First-principles data

| compound | space group | case | functional | lattice constant a [Å] | lattice constant b [Å] | lattice constant c [Å] | density [g/cm³] | mean distance to the nearest neighbour [Å] | shortest distance from Ni to its first shell of neighbours [Å] | observed |
|---|---|---|---|---|---|---|---|---|---|---|
| orthorhombic nickel germanide | Pnma, no. 62 | -0.8% biaxial strain in the (010) plane | GGA-PBE | 5.359 | 3.511 | 5.803 | 7.990 | 2.351 | 2.351 | NiGe (Pnma): a = 5.4, b = 3.45, c = 5.85 Å (powder, X-ray diffraction, on the paper's own axes) |